## BiScAl2N4 [R-3m]
GGA-PBEsol results
V/N: 11.0 Å3/atom

## face-centered cubic palladium
GGA-PBE results
V/N: 15.3 Å3/atom
measured: volume 14.71 Å³/atom (diffraction)

## wurtzite gallium nitride [P63mc], -1% uniaxial strain along [0001]
GGA-PBEsol results
V/N: 11.3 Å3/atom
measured: unstrained GaN (P63mc): volume 11.52 Å³/atom (diffraction)

## YTl [R-3m]
DFT-LDA results
V/N: 25.2 Å3/atom
measured: YTl (Pm-3m): volume 26.39 Å³/atom (diffraction)